Simulation summary

## dihafnium nitride (Hf2N) (P-3m1)
DFT-HSE06 results
theoretical electronic band gap: 0.00 eV

## ordered BiSbS1.5Se1.5 (Pmc21)
rVV10 results
V/N: 27.5 Å^3/atom

## ordered AlP0.25As0.25Sb0.5(11-20) surface (P3m1), film thickness 10.3 Å
DFT-r2SCAN results
CBM depth below vacuum: 3.81 eV

## Sc2Mn2Ga2C(010) surface (C2/m), film thickness 8.2 Å
DFT-r2SCAN results
remark: doubtful
⟨dNN⟩: 2.161 Å
extent of the slab's atomic coordinates along the surface normal: 7.289 Å
shortest interatomic distance: 1.852 Å

## Cd5S4Se (I-4), (100) surface, 4.6 Å film
DFT-r2SCAN results
E_surf: 0.66 J m⁻²

## RuPtNi2Al4 (P4mm)
vdW-DF-cx results
DOS near EF (about ±0.4 eV): 0.396 states/eV per atom

## ZrNbTa2SiGe (Imm2)
AM05 results
remark: doubtful: it includes the strain energy of another functional's geometry
ΔH_mix relative to ZrNbTa2Ge2 (P4mm) and ZrNbTa2Si2 (P4mm): 0.825 meV atom⁻¹

## ThFe2Si2(100) surface (I4/mmm), film thickness 4.0 Å
DFT-PBEsol results
⟨dNN⟩: 2.372 Å
extent of the slab's atomic coordinates along the surface normal: 2.730 Å
shortest interatomic distance: 2.336 Å

## YScAlInN4 (Cm)
DFT-PBEsol results
E_f: -1.17 eV per atom

## copper indium sulfide (CuInS2) (Pnma)
DFT-HSE06 results
V/N: 19.6 Å^3/atom
measured: CuInS2 (I-42d): volume = 21.04 Å³/atom (diffraction)

## La2RuNi3Si4 (P-4m2), Fe substituting for Ru (Fe_Ru), 1 out of 4
DFT-r2SCAN results
cell parameter a: 4.060 Å
cell length c: 9.875 Å
mean dopant–neighbour distance over the 4 closest atoms: 2.317 Å
per-atom volume change ΔV/V0: -0.631 %

## La3ZnN (R-3c)
DFT-HSE06 results
theoretical electronic band gap: 0.00 eV

## Pt3Ag (P-6m2), neutral C in an interstitial position (C_i), 36-atom simulation cell
DFT-HSE06 results
DOS near EF (about ±0.4 eV): 0.652 states/eV per atom

## Ru2Al3 (I4/mmm), Au substituting for Ru (Au_Ru), 1 out of 18
DFT-PBEsol results
substitution energy: 0.43 eV

## Y2SSeH2 (P-3m1)
PET-OMAD-S (machine-learned potential) results
V/N: 15.3 Å^3/atom

## Hg3SSe2(100) surface (Cmc21), film thickness 12.8 Å
DFT-PBEsol results
valence band maximum below the vacuum level: 5.39 eV

## Cs2Cd2AsBi (P4mm), neutral Cs self-interstitial (Cs_i), 24-atom supercell, referenced to the pure elements
DFT-HSE06 results
remark: doubtful: it includes the strain energy of another functional's geometry
defect formation energy: 2.14 eV

## Cu2CrSe4, 2D sheet
DFT (LDA) results
valence band maximum below the vacuum level: 5.14 eV

## Fe2ZnAl (P4/mmm)
DFT-PBEsol results
DOS near EF (about ±0.4 eV): 0.741 states/eV per atom
spin polarization P close to the Fermi level: -56.12 %
highest spin moment of any atom: 2.081 Bohr magnetons

## Zr2Co3Ni3 (Pmmm)
DFT-PBEsol results
net spin moment: 0.29 Bohr magnetons per atom

## ZrSnSe4 (Imm2), 2D sheet, thickness 1 layer
rVV10 results
remark: doubtful
CBM depth below vacuum: 4.94 eV

## Sc5Pd2As (Fmmm), neutral Pd-on-Sc antisite (Pd_Sc) (11-fold site), 32-atom supercell, referenced to the pure elements
DFT-HSE06 results
remark: doubtful: it includes the strain energy of another functional's geometry
defect formation energy: 0.02 eV

## Sc2NiGa (P4/mmm)
DFT-HSE06 results
remark: doubtful: it includes the strain energy of another functional's geometry
E_f: -0.59 eV per atom

## Ba3LaO4(010) surface (C2/m), film thickness 9.4 Å
vdW-DF-cx results
work function Φ: 0.36 eV